First-principles data

With PET-OMat-S+D3(BJ) (machine-learned potential), we obtain for ordered Ga₀.₅Al₀.₅Sb (No. 5) a volume of 29 Å^3/atom.
In experiments on CaMgC2O6 (R-3), the volume is 10.69 Å³/atom (diffraction). Calculations on dolomite CaMgC₂O₆ (No. 148) with PBEsol yield a volume of 11 Å^3/atom.
As measured, LiAg3O2 (Ibam) has a volume of 14.10 Å³/atom (diffraction). With MACE-MPA-0 (machine-learned potential), we obtain for LiAg₃O₂ (No. 72) a volume of 15 Å^3/atom.
In the lab, RhGe (Pnma) shows a volume of 15.01 Å³/atom (diffraction). Calculations on FeSi-type RhGe with PET-OMAD-S (machine-learned potential) yield a volume of 14 Å^3/atom.
Calculations on Pt₂Co₂Cu₁₁Ni (No. 139) with PET-OMat-S (machine-learned potential) yield a volume of 12 Å^3/atom.
Calculations on TaTiRu₂ (No. 123) with PBE yield a volume of 15 Å^3/atom.
Measurements on ScP (Fm-3m) find a volume of 18.74 Å³/atom (diffraction). With LDA, we obtain for rock salt ScP (No. 225) a volume of 18 Å^3/atom.
As measured, TaC (Fm-3m) has a volume of 11.04 Å³/atom (diffraction). Calculations on cubic TaC with PBE yield a volume of 11 Å^3/atom.
With PBEsol, we obtain for In2GaAlO6 (R3) a volume of 11 Å^3/atom.
With MACE-MPA-0+D3(BJ) (machine-learned potential), we obtain for CuPt-ordered In₀.₅Al₀.₅P a volume of 23 Å^3/atom.
Calculations on W₄FeCoB₄ (No. 12) with r2SCAN yield a volume of 10 Å^3/atom.
With PBE, we obtain for Li₃PSeS₃ (No. 8) a volume of 21 Å^3/atom.
In the lab, Al (Fm-3m) shows a volume of 16.41 Å³/atom (diffraction). Calculations on face-centered cubic Al with MEAM (force field) yield a volume of 17 Å^3/atom.
With PBEsol, we obtain for Pt2NiPd2 (Cm) a volume of 14 Å^3/atom.
With LDA, we obtain for Ga₄AlP₂As₃ (No. 160) a volume of 21 Å^3/atom.
With Stillinger-Weber (force field), we obtain for CdZnSeTe (No. 160) a volume of 28 Å^3/atom.
Experimentally, HfN (Fm-3m) has a volume of 11.53 Å³/atom (diffraction). With PBE, we obtain for δ-HfN a volume of 12 Å^3/atom.
With PBEsol, we obtain for TiWTa₄Al₁₈ (No. 65) a volume of 15 Å^3/atom.
Calculations on CoAg (No. 123) with EAM (force field) yield a volume of 14 Å^3/atom.
With LDA, we obtain for CaCdSi₂O₆ (No. 15) a volume of 12 Å^3/atom.
With r²SCAN+D3(BJ), we obtain for Sn₂GeSe₆ (No. 12) a volume of 25 Å^3/atom.
With LDA, we obtain for Cs₂PdBiAs (No. 38) a volume of 34 Å^3/atom.
With PBEsol, we obtain for ordered NiGe₀.₅Si₀.₅ (No. 11) a volume of 12 Å^3/atom.
Calculations on ordered ThAs₀.₅P₀.₅ (No. 123) with r²SCAN+D4 yield a volume of 23 Å^3/atom.